According to r²SCAN, tetragonal NiSc2 in I4/mcm has a cell volume per atom of 19.0 Å^3/atom.
At the r²SCAN level, monoclinic Ca2BCN in Cm shows a cell volume per atom of 14.4 Å^3/atom.
According to r²SCAN, rhombohedral RaGeB2O6 in R-3 has a cell volume per atom of 12.2 Å^3/atom.
At the r²SCAN+rVV10 level, rhombohedral SnMgNa5Sb in R3m shows a cell volume per atom of 24.8 Å^3/atom.
At the r²SCAN level, tetragonal SnIn3 in P4/mmm shows a cell volume per atom of 26.5 Å^3/atom.
According to r²SCAN, triclinic Ga2CaAsH2 in P1 has a cell volume per atom of 17.4 Å^3/atom.
At the r²SCAN level, Pa4N6S in R-3m shows a cell volume per atom of 15.3 Å^3/atom.
According to GGA-PBEsol, hexagonal Ni3GeTe2 in P63/mmc has a cell volume per atom of 17.7 Å^3/atom.
At the r²SCAN+rVV10 level, trigonal Au3KS2 in P-3m1 shows a cell volume per atom of 25.4 Å^3/atom.
At the r²SCAN level, ZrN in P4/nmm shows a cell volume per atom of 11.4 Å^3/atom. Experiment gives ZrN (Fm-3m) a volume of 11.99 Å³/atom (diffraction).
At the r²SCAN level, monoclinic Mo2ZnMgO8 in C2/m shows a cell volume per atom of 13.4 Å^3/atom.
At the r²SCAN+rVV10 level, trigonal NaGeAsTe3 in P3m1 shows a cell volume per atom of 27.7 Å^3/atom.